When Bi₂Co₂O₇ (Fd3̄m) is calculated with r2SCAN, the K_0 is 200 GPa.
We ran HSEsol on AgCd15Ge15BiAs32 (P-4) and found that its E_f is -0.11 eV/atom.
As measured, ScTe (P63/mmc) has a volume of 24.71 Å³/atom (293 K, diffraction). When ScTe (Fm-3m) is calculated with r²SCAN+rVV10, the volume is 25.1 Å^3/atom.
When a Cs₂La₂Te₃(0001) slab (R3̄m) is calculated with r²SCAN+rVV10, the workfunction is 2.46 eV.
When LiSc₂Nb₆O₁₁ (P3̄m1) is calculated with r2SCAN, the volume is 12.0 Å^3/atom.
When a Nb₂Co₃Ge(213̄0) slab (P6₃/mmc) is calculated with r2SCAN, the surface energy γ is 2.49 J/m2.
When U₄Zr₅C₉ (C2/m) is calculated with r2SCAN, the highest magnetic moment on any atom is 0.75 Bohr magnetons, the magnetic polarization J is 0.00 T and the absolute value of the spin polarization at E_F is 0.00 %.
We ran HSE06+D3 on Rb₈PbSn₃Te₁₂ (C2) and found that its magnetic moment is 0.00 Bohr magnetons per atom.
When NiO₂ (I4₁/amd) is calculated with r²SCAN+U, the theoretical density is 4.98 g/cc, the decomposition energy (negative if stable) is 380 meV per atom and the Fermi-level density of states is 0.52 per eV per atom.
When Mg2CdZn2S5 (P21) is calculated with r2SCAN, the rigidity modulus is 24 GPa and the Young's modulus (Y) is 65 GPa.
We ran r²SCAN+rVV10 on Hg₁₃Te₁₂ (P4̄2m) (ISPIN = 1) and found that its E_f is -0.10 eV/atom.
We ran r2SCAN on Li₃Zn₂Be₂Al₃S₁₀ (P1) and found that its theoretical density is 2.57 g/cc, its decomposition energy (negative if stable) is 22 meV per atom and its E_coh is 4.08 eV/atom.